Formula & Case & Functional & Average volume per atom [Å^3/atom] & expt. \\
\hline
hcp Ru & at 4 GPa & revTPSS & 13.3 & Ru (P63/mmc) at ambient pressure: volume = 13.57 Å³/atom (diffraction) \\